First-principles data

FeAu5 [C2/m]
functional: PET-OMat-S (machine-learned potential)
E_form: 0.06 eV per atom

CsF₆KSe [#149]
functional: r²SCAN
remark: doubtful
hole effective mass (harmonic mean over directions): 4.531 m0

Mg2PbCl6 [P-31m], -1.5% biaxial strain in the (0001) plane
functional: HSE06+BSE
E_B of the lowest-lying direct exciton: 0.795 eV
lowest bright exciton energy: 4.468 eV
real part of the complex refractive index at 589 nm with excitonic effects: 2.077

FeGaAl [Pmmm]
functional: rMS-RPBEl
remark: doubtful: it includes the strain energy of another functional's geometry
E_form: -0.19 eV per atom

CrS [#194]
functional: PET-OMat-S (machine-learned potential)
remark: not the ground state
Hill-averaged shear modulus G_H: 47.54 GPa
Hill-averaged Young's modulus: 115.7 GPa
elastic tensor component C11: 118.5 GPa
elastic tensor component C12: 29.82 GPa
elastic tensor component C13: 45.74 GPa
elastic tensor component C33: 139.3 GPa

NaLaIn2I6 [R3], -3% uniaxial strain along [0001]
functional: r²SCAN-L
hole effective mass (harmonic mean over directions): 1.603 m0

C₆H₈B₂O₄ [#2]
functional: HSE06+D3
mean atomic volume: 8.9 Å³ per atom
experimental value: volume = 9.30 Å³/atom (293 K, diffraction)

AuSbSe [C2/m], at 2 GPa
functional: r²SCAN
lattice parameter along the a axis: 11.72 Å
b-axis length: 3.912 Å
c-axis lattice parameter: 6.736 Å
mass per unit volume: 8.849 g/cm³
average distance from each atom to its closest neighbor: 2.601 Å
shortest Sb nearest-neighbour distance: 2.648 Å

Ba₃SeSi [#74]
functional: r²SCAN
electron effective mass: 0.43 m0

FeS [#187], at 3 GPa
functional: PBEsol
remark: not the ground state
mean atomic volume: 12.4 Å³ per atom
experimental value: FeS (P-62c) at ambient pressure: volume = 15.09 Å³/atom (diffraction)

BiIn [#187], +1% uniaxial strain along [0001]
functional: PBEsol
computed band gap E_g: 0.00 eV

F₆TiZn [#163]
functional: HSE06
computed band gap E_g: 6.50 eV

MgNa₄Se₈Si₂Zn [#38], at 1 GPa
functional: PBEsol
mean atomic volume: 25.8 Å³ per atom

Al₆Mn₅ [#71]
functional: HSE12s
remark: doubtful: it relaxed to a cell whose proportions differ from the given one's by over 8%
computed band gap E_g: 0.00 eV

C₉H₅N [#2], at 2 GPa
functional: non-SCC DFTB+LJ (tight binding)
remark: doubtful
hole effective mass (harmonic mean over directions): 6.744 m0

C8H2Cl4O4 [C2/m]
functional: vdW-DF-cx
remark: doubtful
electron effective mass: 2.26 m0

C₂CoLiO₆ [#148]
functional: PBEsol
mean atomic volume: 8.5 Å³ per atom

FeO₆Sr₂Ta [#225]
functional: PBEsol
remark: doubtful: two programs disagree under PBEsol
electronic DOS in a window of about ±0.2 eV centered on the Fermi energy: 0.214 states/eV per atom
near-E_F spin polarization: 8.13 %
Hill-averaged shear modulus G_H: 70.57 GPa
Hill-averaged Young's modulus: 181.4 GPa
elastic tensor component C11: 207.7 GPa
Hill-averaged Poisson ratio: 0.285

SrCa4Ag5 [P4/mmm], +0.5% biaxial strain in the (001) plane
functional: optB88-vdW
electronic DOS in a window of about ±0.2 eV centered on the Fermi energy: 0.703 states/eV per atom

Bi₂O₆W [#41], -3% biaxial strain in the (001) plane
functional: HSE06
electron effective mass: 1.18 m0

CoMoRh [#11]
functional: MACE-MPA-0 (machine-learned potential)
lowest zone-centre optic mode frequency (negative when imaginary): 132.2 cm⁻¹

Ga₂Mg₂Sn₃ [#2]
functional: HSE06
computed band gap E_g: 0.00 eV

GaO₆RhSr [#149]
functional: PET-OMat-S (machine-learned potential)
lowest zone-centre optic mode frequency (negative when imaginary): 116.0 cm⁻¹

BeHg₆Te₇ [#146]
functional: WC
remark: doubtful: it includes the strain energy of another functional's geometry
E_form: -0.13 eV per atom